| formula | symmetry | system | functional | remark | result | expt. |
|---|---|---|---|---|---|---|
| ordered Ga0.5Al0.5N | R-3m | - | DFT-PBEsol | - | isotropic shear modulus μ (Hill approximation) 177.7 GPa; Hill-averaged Young's modulus 430.2 GPa; elastic constant C11 544.2 GPa; elastic constant C12 122.1 GPa; elastic constant C13 77.40 GPa | - |
| ordered Mg0.5Zn0.5O | P-4m2 | - | SCAN | - | conduction-band effective mass 0.29 m₀ | - |
| shandite-type Ni3Sn2S2 | R-3m | +1.2% uniaxial strain parallel to [0001] | DFT-PBEsol | - | unit-cell edge length a 5.402 angstrom; c lattice constant 13.19 angstrom; crystallographic density Dx 7.140 g/cm3; average nearest-neighbor distance 2.319 angstrom; distance from tin to the closest atom in its first coordination shell 2.695 angstrom; d_max from Sn to its first coordination shell 2.889 angstrom | unstrained Ni3Sn2S2 (R-3m): a = 5.461, c = 13.188 Å; unstrained Ni3Sn2S2 (rhombohedral, R-3m): density 6.97 g/cm³ (calculated from X-ray cell) |
| SnSi3 | P3m1 | -2.4% biaxial strain in the (0001) plane | DFT-r2SCAN | - | strain energy per atom 16.25 meV atom⁻¹; mean in-plane stress (negative in compression) -4.769 GPa | - |
| GaBPSb | P3m1 | -3% uniaxial strain along [0001] | HSE06@PBE | - | calculated band-gap energy 1.1 eV | - |
| Pb2SnS2Se | P-3m1 | - | DFT-PBEsol | - | bulk modulus B 58 GPa | - |
| hcp Li | - | -1.5% uniaxial strain parallel to [0001] | DFT-r2SCAN | - | resistivity–mean free path product in the basal plane 9.821 10⁻¹⁶ Ω m²; out-of-plane (c-axis) ρλ product 9.604 10⁻¹⁶ Ω m² | - |
| RhTe | P63/mmc | - | PET-OMAD-S (machine-learned potential) | - | bulk modulus B 135 GPa | - |
| B3 ZnO | - | 6 GPa | DFT-PBEsol | - | harmonic mean of the directional hole effective masses 0.371 m₀; isotropic shear modulus μ (Hill approximation) 33.38 GPa; Hill-averaged Young's modulus 94.09 GPa; elastic constant C11 193.1 GPa; elastic constant C12 163.2 GPa | ZnO (P63mc) at ambient pressure: Young's modulus 120 GPa (303 K); ZnO (wurtzite, P63mc) at ambient pressure: hole mass 0.59 m_e, shear modulus 46.3 GPa (single crystal, 298 K, Hill average from single-crystal constants, ultrasonic pulse) |
| YNi2B2C | I4/mmm | - | DFT-PBEsol | - | out-of-plane (c-axis) ρλ product 12.22 10⁻¹⁶ Ω m² | - |
| ordered Sc0.5Al0.5N | P4/mmm | -0.5% uniaxial strain parallel to [110] | DFT-PBEsol | - | isotropic Poisson ratio (VRH) 0.190; longitudinal sound velocity vl (polycrystalline) 10.57 km s⁻¹; transverse acoustic velocity vT in polycrystalline form 6.544 km s⁻¹; Debye temperature from elastic constants 1001 K | - |
| MgAgAs-type HfNiSn | - | 8 GPa | GW (G0W0 from PBE) | - | calculated direct band gap 1.833 eV | - |
| fluorite-type SnO2 | - | - | DFT (LDA) | doubtful: it includes the strain energy of another functional's geometry | total energy with respect to the rutile-type structure 216.1 meV atom⁻¹ | - |
| HfTiC | R3m | - | DFT (LDA) | - | formation energy -0.7 eV/atom | - |
| HfSnS4 | I-4 | - | DFT-PBEsol | - | Debye temperature from elastic constants 137.9 K | - |
| ScGaAlN3 | P3m1 | - | PW91 | - | calculated direct band gap 2.033 eV | - |